Crystal & Symmetry & Case & Method & Calculated smallest direct gap [eV] & experimental value \\
\hline
KLiH2O2 & No. 38 & - & rSCAN & 3.593 & - \\
c-BN & - & under biaxial strain of -1% in the (001) plane & GFN1-xTB (tight binding) & 9.891 & BN (hexagonal layered, P63/mmc): smallest direct gap = 6.36 eV (film, 300 K, photocurrent excitation spectroscopy) \\
SiSn & F-43m & - & HSE06 & 1.082 & - \\
In2AlP2As & No. 156 & at 3 GPa & PBEsol & 0.786 & - \\